trigonal AlIn₂PSb₂ (space group No. 156) / MACE-MPA-0 (machine-learned potential) (remark: without LO-TO splitting) / highest-frequency Γ mode without LO–TO splitting 384 cm^-1
GeTiO3 (space group P4mm) / PBEsol / crystallographic density D_x 4.530 g/cm³ / average nearest-neighbor distance 1.906 Å / length of lattice vector a 3.720 Å / average Ge-site bond length (8 nearest neighbors) 2.499 Å
MnBN2 (space group P-6m2) / rVV10 / formation enthalpy 0.0 eV per atom
CrAgP₂Se₆, 2D form, uniaxial strain of +3.6% in the sheet plane, transverse to the shortest primitive vector, no Poisson relaxation / PBEsol / IP 5.4 eV
hexagonal CrZrN₂ (space group No. 187) / LAK / average electron speed at the Fermi level 1.751 10⁵ m/s
trigonal MoWS₃Te (space group No. 156) / PBE (remark: doubtful: it includes the strain energy of another functional's geometry) / formation enthalpy -0.6 eV per atom
Cu2O (space group Pn-3m), +3% uniaxial strain along [111] / LDA / lowest zone-centre optic mode frequency (negative when imaginary) 50.01 cm^-1
hexagonal SnCu₃ (space group No. 194), uniaxial strain ∥ [1-100]: +1.5% / r²SCAN (remark: doubtful) / electronic DOS in a window of about ±0.2 eV centered on the Fermi energy 0.276 states/eV per atom
tetragonal NiFe₂ (space group No. 139), (001) in-plane biaxial strain of +1.6% / PBEsol / electronic DOS in a window of about ±0.2 eV centered on the Fermi energy 0.844 states/eV per atom / average electron speed at the Fermi level 3.422 10⁵ m/s / spin polarization near the Fermi level -57.77 % / largest local spin magnetic moment μ_spin 2.632 Bohr magnetons
rhombohedral Pb₂SSe (space group No. 166), +4.5% [1-100]/[0001] shear strain / PBE (remark: without LO-TO splitting) / highest-frequency Γ mode without LO–TO splitting 191 cm^-1
monoclinic Mo₂WAl (space group No. 10) / PBE / electronic DOS in a window of about ±0.2 eV centered on the Fermi energy 0.692 states/eV per atom / average electron speed at the Fermi level 4.098 10⁵ m/s
monoclinic Ge₂SiC (space group No. 8) / WC (remark: doubtful: it includes the strain energy of another functional's geometry) / formation enthalpy 0.4 eV per atom
Cd3ZnS2Se2 (space group P3m1) / RPBE / formation enthalpy -0.7 eV per atom
D022 Al₃Ti / PET-MAD-S 1.6 (machine-learned potential) / elastic stiffness coefficient c44 100.2 GPa / ν (Hill average) 0.157 / isotropic aggregate V_P 7.920 km/s / transverse elastic wave velocity in the polycrystal 5.052 km/s / Debye temperature derived from elastic moduli 660.9 K [experiment: C44 = 92 GPa (tetragonal, single crystal), Poisson's ratio = 0.18, Debye temperature = 681 K (single crystal, 295 K, from elastic constants, ultrasonic velocities)]
hexagonal VReS₄ (space group No. 187) / PBE+D3(BJ) / crystallographic density D_x 6.253 g/cm³ / average nearest-neighbor distance 2.362 Å / length of lattice vector a 3.132 Å / length of lattice vector c 11.42 Å / average Re-site bond length (6 nearest neighbors) 2.394 Å
cubic GeO₂ (space group No. 205) / PBEsol / modulus of rigidity (Hill average) 153.5 GPa / Hill-averaged Young's modulus 384.0 GPa / elastic stiffness coefficient c11 457.7 GPa / elastic stiffness coefficient c12 156.4 GPa / elastic stiffness coefficient c44 155.5 GPa / ν (Hill average) 0.251 [experiment: GeO2 (amorphous): shear modulus = 18 GPa, Poisson's ratio = 0.209 (298 K); GeO2 (amorphous, vitreous): Young's modulus = 45 GPa (77 K)]